DFT results

Q: What does DFT-HSE06 give for Sb<sub>2</sub>B<sub>3</sub>N<sub>5</sub> (#119) (on the lattice of Al2B3N5)?
A: The calculated band-gap energy is 0.00 eV.

Q: What does DFT-r2SCAN give for NiBr2 (Pa-3) (remark: not the ground state; doubtful)?
A: The calculated band-gap energy is 0.00 eV.
Measurements on NiBr2 (R-3m) find a band gap of 3.5 eV (single crystal, 100 K, photoconductivity).

Q: What does DFT-r2SCAN give for Cd<sub>7</sub>STe<sub>6</sub> (#160) (+0.5% biaxial strain in the (0001) plane)?
A: The calculated band-gap energy is 0.80 eV.

Task: estimate the DFT-HSE06 result for Bi<sub>2</sub>O<sub>2</sub>Se (bismuth oxyselenide) (#139).
Answer: calculated band-gap energy 1.13 eV